Calculated properties

Task: estimate the LAK result for NbMo2CrN4 (P2/m) (biaxially strained by +3% in the (100) plane) (remark: doubtful).
Answer: calculated Eg 0.00 eV

Task: estimate the DFT (PBEsol) result for Na3PS2Se2 (Fmm2).
Answer: mean atomic volume 22.3 Å^3/atom

Task: estimate the rigid-ion Morse (force field) result for theta-aluminum(III) oxide (C2/m) (biaxially strained by +2% in the (001) plane).
Answer: mean atomic volume 9.2 Å^3/atom
In experiments on unstrained Al2O3 (C2/m), the volume is 9.37 Å³/atom (diffraction).

Q: What does rigid-ion Morse (force field) give for tetragonal zirconium(IV) oxide (-0.8% uniaxial deformation along [100])?
A: The mean atomic volume is 11.0 Å^3/atom.
As measured, unstrained ZrO2 (P42/nmc) has a volume of 11.16 Å³/atom (diffraction).

Task: estimate the MACE-MPA-0 (machine-learned potential) result for RuNiSi4 (R-3m).
Answer: single-crystal elastic constant C44 32.45 GPa, polycrystalline Poisson's ratio ν (Hill average) 0.449, longitudinal acoustic velocity (polycrystalline average) 5.830 km s⁻¹, transverse wave speed cT in a polycrystalline solid 1.777 km s⁻¹ and ΘD (elastic) 248.1 K

Task: estimate the PET-OMat-S (machine-learned potential) result for Pb3ZrNb2O9 (Cmmm) ((001)-plane biaxial strain: +2.4%, cell clamped out of plane).
Answer: total energy per atom referenced to zero strain 18.69 meV atom⁻¹ and mean in-plane stress σ∥ (positive = tensile) 8.213 GPa

Q: What does DFT (PBE) give for CaMgF4 (Cmc2_1)?
A: The electron effective mass is 0.60 m₀.

Task: estimate the r2SCAN+rVV10 result for Ir2CoPtAl4 (Cmmm).
Answer: magnetization M 0.15 μB per atom